Computed values

Crystal & Space group & System & Method & Remark & Result & observed \\
\hline
C$_3$GePb$_4$ & Amm2 & - & PET-MAD-S 1.6 (machine-learned potential) & - & shear modulus (Hill average) 30.48 GPa; Young's modulus (Hill average) 78.75 GPa & - \\
CN$_2$Ta$_3$ & Imm2 & - & MACE-MPA-0 (machine-learned potential) & - & volume 11.6 Å³ per atom & - \\
Br$_6$CdCs$_2$Pb & P4/mmm & - & PET-OMat-S (machine-learned potential) & - & volume 39.6 Å³ per atom & - \\
kesterite-type Cu$_2$Se$_4$SnZn & - & 2 GPa & PW91+U & - & volume 23.1 Å³ per atom & Cu2Se4SnZn (I-42m) at ambient pressure: volume 22.93 Å³/atom (diffraction) \\
ordered Sn$_{0.125}$Ge$_{0.25}$Si$_{0.625}$ & P3m1 & (0001) in-plane biaxial strain of -1.6% & PET-OMat-S (machine-learned potential) & - & energy relative to the unstrained cell 5.793 meV/atom; mean in-plane stress, positive in tension -2.566 GPa & - \\
IPSc$_2$ & Fmmm & 3 GPa & r2SCAN & - & lattice constant a 7.347 Å; lattice constant b 8.205 Å; lattice constant c 11.55 Å; density 4.727 g/cm³; mean distance to the nearest neighbour 2.752 Å; mean distance from the I site to its 4 nearest neighbours 2.817 Å & - \\
AlCoInRu & P4mm & - & optB88-vdW & doubtful: it includes the strain energy of another functional's geometry & formation energy -0.18 eV per atom & - \\
Mo$_2$N$_3$Zr & P$\bar{3}$m1 & (0001) in-plane biaxial strain of +2% & PBE & - & volume 11.0 Å³ per atom & - \\